| compound | space group | case | experimental value | theory | mean atomic volume [Å³ per atom] |
|---|---|---|---|---|---|
| sphalerite ZnSe | - | - | volume = 22.76 Å³/atom (diffraction) | DFT (PBE) | 24 |
| orthorhombic ZrS2 | Pca21, no. 29 | - | - | GFN1-xTB (tight binding) | 20 |
| monoclinic HfSi2N4 | P21/m, no. 11 | - | - | PET-OMat-S (machine-learned potential) | 12 |
| CrB-type VB | Cmcm | +1.5% biaxial strain in the (001) plane | unstrained VB (Cmcm): volume = 9.43 Å³/atom (diffraction) | PET-OMat-S (machine-learned potential) | 9 |
| orthorhombic HCrO2 | Cmcm, no. 63 | - | HCrO2 (Pmn21): volume = 7.82 Å³/atom (diffraction) | DFT (LDA) | 8 |
| trigonal ordered Hf0.5Zr0.5S2 | P-3m1, no. 164 | +4.5% biaxial strain in the (0001) plane | - | DFT (LDA) | 22 |
| Ge2SiN4 | R3m | - | - | DFT (PBEsol) | 9 |
| rhombohedral AlGa6P3As4 | R3m, no. 160 | +2% biaxial strain in the (0001) plane | - | DFT (PBEsol) | 22 |
| HfSSe | P3m1 | - | - | optB88-vdW | 24 |
| SnSi2O6 | C222 | - | - | RPBE | 17 |
| orthorhombic CdSrAsBr | Pmm2, no. 25 | - | - | PBE+D3(BJ) | 30 |
| beta-quartz SiO2 | - | -1.2% uniaxial strain along [1-100] | unstrained SiO2 (P6222): volume = 13.23 Å³/atom (diffraction) | Vashishta (force field) | 13 |
| cubic Ti3ScN4 | Pm-3m, no. 221 | -2% biaxial strain in the (001) plane | - | GFN1-xTB (tight binding) | 9 |
| tetragonal GeSb2S4 | I-4m2, no. 119 | - | - | PET-OMAD-S (machine-learned potential) | 22 |
| tetragonal ordered GeZr0.5Ti0.5O3 | P4/mmm, no. 123 | - | - | DFT (PBE) | 13 |
| orthorhombic Ni3Tm2Si4 | Cmce, no. 64 | - | - | DFT (PBE) | 15 |
| LaNi2SnPb | I4mm | - | - | DFT (PBE) | 22 |
| cubic BaTiO3 | Pm-3m | - | volume = 13.61 Å³/atom (diffraction) | PET-MAD-S 1.6+D3(BJ) (machine-learned potential) | 13 |
| monoclinic ZrSc2BaO6 | P21/c, no. 14 | - | - | DFT (PBEsol) | 15 |
| Sc3Ga2N5 | C2/m | - | - | DFT (PBE) | 11 |
| monoclinic TaVO4 | P21, no. 4 | - | - | DFT (PBE) | 10 |
| Ga2Al3As5 | R3m | -1.5% biaxial strain in the (10-10) plane | - | DFT (PBE) | 23 |
| ilmenite BiNaO3 | - | at 6 GPa | BiNaO3 (R-3) at ambient pressure: volume = 14.31 Å³/atom (diffraction) | PET-MAD-S 1.6 (machine-learned potential) | 13 |
| hexagonal AuMg3 | P63/mmc, no. 194 | +1.6% biaxial strain in the (0001) plane | unstrained AuMg3 (P63/mmc): volume = 19.72 Å³/atom (diffraction) | optB88-vdW | 21 |